Crystal  Space group  System  Theory  Remark  Result  observed
Ga₃SbTe₂  P3̄m1  -  DFT (LDA)  -  cell volume per atom 24 Å3/atom  -
Sn₃GeO₈  P4̄m2  (110) biaxial strain, ε = -1%  DD-PBE0  -  theoretical bandgap energy 3.8 eV  -
Ge₉C  R3m  uniaxial strain ∥ [0001]: +0.8%  GFN1-xTB (tight binding)  -  electronic density of states near the Fermi level (within about 0.2 eV) 0.123 states/eV per atom; strain-induced change in total energy 0.467 meV per atom; uniaxial stress (tension positive) 0.907 GPa  -
TiAg₄Al  Cmmm  -  DFT-HSE06  -  formation enthalpy 0.0 eV atom⁻¹  -
La₂AlInO₆  R3̄  -  SevenNet-0 (machine-learned potential)  doubtful: the cell is unstable against strain in DFT  bulk modulus K 148 GPa  -
wolframite indium orthotantalate  P2/c  uniaxial strain ∥ [010]: -1%  DFT-r2SCAN  -  cell volume per atom 12 Å3/atom  unstrained InTaO4 (P2/c): volume 11.98 Å³/atom (diffraction)
Nb₆C₂ON₃  Cm  (001) biaxial strain, ε = -2.4%  SevenNet-l3i5 (machine-learned potential)  -  strain-induced change in total energy 16.61 meV per atom; mean in-plane normal stress in the tension-positive convention -9.438 GPa  -
CdZnS₂  Pmn2₁  -  r²SCAN+SOC  -  cell volume per atom 22 Å3/atom  -